Computed values

natisite-type TiLi2SiO5 was studied in MACE-MPA-0 (machine-learned potential), where its average volume per atom equals 10.5 Å3/atom. Hf4AuZn [C2/m] was studied in GGA-PBEsol, where its average volume per atom equals 19.4 Å3/atom. Pb2TeS [R-3m, no. 166] was studied in r²SCAN, where its average volume per atom equals 30.5 Å3/atom. BaSi [Cmcm] was studied in GGA-PBEsol, where its average volume per atom equals 30.0 Å3/atom. Measurements on it find a volume of 30.97 Å³/atom (diffraction). Within SevenNet-l3i5 (machine-learned potential), GaScMgO4 [R3m, no. 160] is found to have an average volume per atom of 11.6 Å3/atom. Within rVV10, CrCoS2Br2 [Pmm2, no. 25] is found to have an average volume per atom of 21.3 Å3/atom. SbGaSe2Te [C2/m, no. 12] was studied in PBE+D3(BJ), where its average volume per atom equals 25.4 Å3/atom. Within GGA-PBEsol, Al [Fm-3m] is found to have an average volume per atom of 16.2 Å3/atom. When Al (Fm-3m) is measured, the volume is 16.41 Å³/atom (diffraction). Ta2NbW3C5 [P1] was studied in optB88-vdW, where its average volume per atom equals 11.7 Å3/atom. VFeB2 [Amm2] was studied in GGA-PBE, where its average volume per atom equals 8.6 Å3/atom. SnInCuAu [P3m1, no. 156] was studied in MACE-MPA-0 (machine-learned potential), where its average volume per atom equals 21.3 Å3/atom. Within MACE-MPA-0 (machine-learned potential), ScInGeSiO7 [P1] is found to have an average volume per atom of 12.7 Å3/atom. Sn4Se7S [P1, no. 1] was studied in GGA-PBEsol, where its average volume per atom equals 30.0 Å3/atom. Within PBE+D3(BJ), WTeS [C2/m, no. 12] is found to have an average volume per atom of 21.1 Å3/atom. ZnCdMgO3 [P3m1, no. 156] was studied in SevenNet-0 (machine-learned potential), where its average volume per atom equals 11.1 Å3/atom. Ir4ZnAlB4 [C2/m] was studied in r²SCAN, where its average volume per atom equals 11.2 Å3/atom. Hf2TeSe3 [P-3m1, no. 164] was studied in rev-vdW-DF2, where its average volume per atom equals 26.9 Å3/atom. Within PBE+D3(BJ), 1T-SnS2 is found to have an average volume per atom of 22.5 Å3/atom. Within GGA-PBE, 4H-SiC [P63mc, no. 186] is found to have an average volume per atom of 10.5 Å3/atom. Experimentally, SiC (R3m) has a volume of 10.33 Å³/atom (diffraction). InGa2Sb2As [P3m1] was studied in GGA-PBEsol, where its average volume per atom equals 28.6 Å3/atom. ilmenite NbLiO3 was studied in PET-OMat-S (machine-learned potential), where its average volume per atom equals 11.6 Å3/atom. Experimentally, it has a volume of 11.26 Å³/atom (diffraction). Cd3MgS2Te2 [R3m, no. 160] was studied in PET-OMAD-S (machine-learned potential), where its average volume per atom equals 28.8 Å3/atom. rock-salt NbC [Fm-3m, no. 225] was studied in GGA-PBE, where its average volume per atom equals 11.3 Å3/atom. As measured, it has a volume of 11.16 Å³/atom (diffraction). TaAlBiKO6 [P4mm, no. 99] was studied in MACE-MPA-0+D3(BJ) (machine-learned potential), where its average volume per atom equals 12.0 Å3/atom. Within PET-OMAD-S (machine-learned potential), B2 HfRu [Pm-3m] is found to have an average volume per atom of 16.5 Å3/atom. In the lab, HfRu (Pm-3m) shows a volume of 16.90 Å³/atom (diffraction). GaScO3 [R3c, no. 161] was studied in PET-OMAD-S (machine-learned potential), where its average volume per atom equals 10.6 Å3/atom. Within PET-OMat-S (machine-learned potential), Ag3Sb [Pmmn, no. 59] is found to have an average volume per atom of 19.8 Å3/atom. As measured, it has a volume of 19.03 Å³/atom (diffraction). In2ScN3 [Cc, no. 9] was studied in GGA-PBE, where its average volume per atom equals 15.6 Å3/atom. Within PW91, rock-salt LiCl is found to have an average volume per atom of 17.1 Å3/atom. When it is measured, the volume is 17.00 Å³/atom (diffraction). β-Si3N4 was studied in r²SCAN, where its average volume per atom equals 10.4 Å3/atom. Experimentally, it has a volume of 10.39 Å³/atom (200 K, diffraction). alpha-V2O5 [Pmmn, no. 59] was studied in PET-OMat-S+D3(BJ) (machine-learned potential), where its average volume per atom equals 12.9 Å3/atom. As measured, V2O5 (Pmmn) has a volume of 12.65 Å³/atom (diffraction). Ba2PCl [R-3m, no. 166] was studied in r²SCAN, where its average volume per atom equals 35.5 Å3/atom. In experiments on Ba2PCl (R-3m), the volume is 35.15 Å³/atom (diffraction).